Within r2SCAN+rVV10, CsCoScSe3 [Cmcm] is found to have a largest site-resolved magnetic moment of 2.23 μ_B, a magnetic polarization J of 0.00 T and a magnetic energy difference ΔE = E$_{other}$ − E$_{FM}$ (lowest-energy other order) of -74 meV per magnetic atom. Within DD-r2SCANH with spin-orbit coupling, Sr$_{2}$NiH$_{4}$ [Pnma] is found to have a DD-r²SCANH E$_{g}$(min. direct) − E$_{g}$(fundamental) of 0.17 eV. (HPOF$_{2}$)(PF$_{3}$) [P2$_{1}$/m] was studied in r2SCAN+D4, where its D$_{calc}$ equals 2.17 g/cm3. Within PBEsol, CaAuP [P6$_{3}$/mmc] is found to have a D$_{calc}$ of 7.33 g/cm3 and a Fermi-level density of states of 0.118 per eV per atom. Sc$_{3}$P [Pnma] was studied in r2SCAN, where its average volume per atom equals 21 Å³ per atom. Within r2SCAN+U, K3CoO2(O2) [Pmma] is found to have a formation energy per atom of -1.2 eV atom⁻¹. CaPdIn [P$\bar{6}$2m] was studied in r2SCAN, where its formation energy per atom equals -0.7 eV atom⁻¹. rhombohedral yttrium oxychloride was studied in vdW-DF3-opt2, where its formation energy per atom equals -3.4 eV atom⁻¹. When YOCl (P4/nmm) is measured, the formation enthalpy is -1005 kJ/mol (powder, 298 K, solution calorimetry in 4 N HCl). Within r2SCAN+U, Rb$_{2}$KFeF$_{6}$ [Fm$\bar{3}$m] (remark: the magnetic order is undecided) is found to have a net magnetization of 0.5 μB per atom. Within r2SCAN, Li$_{6}$BN$_{3}$ [P6$_{3}$/m] is found to have a formation energy per atom of -0.7 eV atom⁻¹. YRh$_{2}$Ga$_{2}$ [I4/mmm] was studied in r2SCAN, where its formation energy per atom equals -0.9 eV atom⁻¹. Within r2SCAN, M'-type erbium tantalate (remark: 4f moments left out) is found to have a net magnetization of 0.0 μB per atom.